Computed values

## Li2CdGeSe2Te2 (Fmm2), -1% biaxial strain in the (010) plane
GGA-PBEsol results
energy relative to the unstrained cell: 0.959 meV/atom
mean in-plane stress, positive in tension: -0.573 GPa

## NbMoCu2Al4 (P-4m2, tetragonal)
MS-PBEl results
density of states within about 0.2 eV of the Fermi level: 0.648 states/eV per atom

## AgICl6 (Fm-3m, cubic)
GGA-PBEsol results
lowest optical phonon at the zone centre (negative if imaginary): -40.96 cm⁻¹

## Li6InSn (P-6m2, hexagonal)
r²SCAN+D3(BJ) results
formation energy: -0.34 eV/atom

## BGaAlP3 (P3m1, trigonal)
GGA-PBEsol results
remark: doubtful
static dielectric constant: 11.6

## ordered In0.2Ga0.8P0.6As0.4 (R3m, rhombohedral), under uniaxial strain of +1.5% in the [11-20] direction
GGA-PBEsol results
energy relative to the unstrained cell: 1.712 meV/atom
uniaxial stress, positive in tension: 1.639 GPa

## CoPdAg2In (P3m1, trigonal), (0001) in-plane biaxial strain of +1.6%
r²SCAN results
density of states within about 0.2 eV of the Fermi level: 0.493 states/eV per atom
spin polarisation near the Fermi level: -26.27 %
largest spin moment on one atom: 2.104 μB
energy relative to the unstrained cell: 4.577 meV/atom
mean in-plane stress, positive in tension: 2.456 GPa

## yttrium orthoscandate (Imma, orthorhombic)
WC results
calculated smallest direct gap: 3.546 eV

## Hf3Rh2Pt (P4/mmm, tetragonal)
PBEsol+DMFT results
largest lasting moment of a d shell in the paramagnet: 0.088 μB
largest instantaneous moment of a d shell: 1.226 μB
mass enhancement of the quasiparticles: 1.044

## titanium monosilicide (P4/mmm, tetragonal)
r²SCAN results
formation energy: 0.09 eV/atom
expt.: TiSi (Pnma): formation enthalpy -39.2 kcal/mol (298 K)

## PdCuAl2 (Fm-3m, cubic)
LDA results
formation energy: -0.57 eV/atom

## potassium hexafluoroaurate(V) (R-3, rhombohedral)
vdW-DF-C09 results
volume: 14.1 Å³/atom
expt.: KAuF6 (R-3m): volume 14.83 Å³/atom (diffraction)

## In3AlGa2P6 (C2/m)
HSE results
formation energy: -0.05 eV/atom

## MgSi2 (R-3m, rhombohedral)
LDA results
calculated band gap: 0.00 eV

## HfTe2 (R-3m)
LDA results
lowest optical phonon at the zone centre (negative if imaginary): 104.1 cm⁻¹

## ordered RhAsSe0.75S0.25 (R3, rhombohedral)
LDA results
remark: doubtful: it includes the strain energy of another functional's geometry
energy of mixing from RhAsS and RhAsSe in the P213 structure: 9.125 meV/atom

## TaMoPt4 (Pmmm, orthorhombic)
vdW-DF3-opt1 results
formation energy: -0.57 eV/atom

## CaSn2 (P-3m1, trigonal), under uniaxial strain of +1.5% in the [11-20] direction
r²SCAN results
lattice constant a: 4.475 Å
lattice constant c: 5.212 Å
density: 5.041 g/cm³
mean distance to the nearest neighbour: 3.009 Å
shortest distance from Ca to its first shell of neighbours: 3.249 Å
longest distance from Ca to its first shell of neighbours: 3.259 Å

## ordered YScSe1.5S0.5 (Pm, monoclinic), (001) in-plane biaxial strain of -1%
HISS results
calculated band gap: 0.00 eV

## BaIn2O2 (I4_1/amd, tetragonal)
HSE results
density of states within about 0.2 eV of the Fermi level: 0.470 states/eV per atom

## alpha-calcium difluoride
DD-r²SCANH results
calculated band gap: 12.77 eV
expt.: band gap 12.5 eV

## CoNi3 (R-3m, rhombohedral)
r²SCAN+rVV10 results
magnetic moment: 0.99 μB/atom
expt.: CoNi3 (Fm-3m): saturation moment per atom 0.9 μB (extrapolated to 0 K and infinite field, magnetic induction)

## YCu3Ga2 (Cmmm, orthorhombic)
GGA-PBEsol results
remark: without LO-TO splitting
highest zone-center phonon: 279 cm-1

## Ga4GeSb2Te (I-42m, tetragonal)
r²SCAN+D3(BJ) results
formation energy: -0.22 eV/atom